Compound & Space group & Case & Functional & Volume [Å³ per atom] & experiment \\
\hline
Zn$_6$K$_2$O$_7$ & P4$_2$/mnm & biaxial ε$_∥$ = -0.8%, (001) plane & r²SCAN & 12.9 & unstrained Zn6K2O7 (P42nm): volume 13.20 Å³/atom (diffraction) \\
C49 TiSi2 & Cmcm & +2% uniaxial strain along [010] & GGA-PBE & 14.5 & unstrained TiSi2 (Fddd): volume 14.14 Å³/atom (diffraction) \\
Al$_2$Mg$_3$N$_4$ & C2/c & - & GGA-PBE & 11.1 & - \\
ScAlO$_3$ & C2/m & at 12 gigapascals & PET-OMAD-S (machine-learned potential) & 9.3 & ScAlO3 (Pnma) at ambient pressure: volume 9.30 Å³/atom (293 K, diffraction) \\
ordered BaZr$_{0.5}$Hf$_{0.5}$O$_3$ & P4/mmm & - & SevenNet-0+D3(BJ) (machine-learned potential) & 14.9 & - \\
LiNbO3-type SnMgO$_3$ & - & at 5 gigapascals & GGA-PBEsol & 10.9 & - \\
chalcopyrite AlCuS$_2$ & - & - & GGA-PBE & 18.8 & volume 18.38 Å³/atom (diffraction) \\
NiCoSi$_4$ & R$\bar{3}$m & - & GFN1-xTB (tight binding) & 14.2 & - \\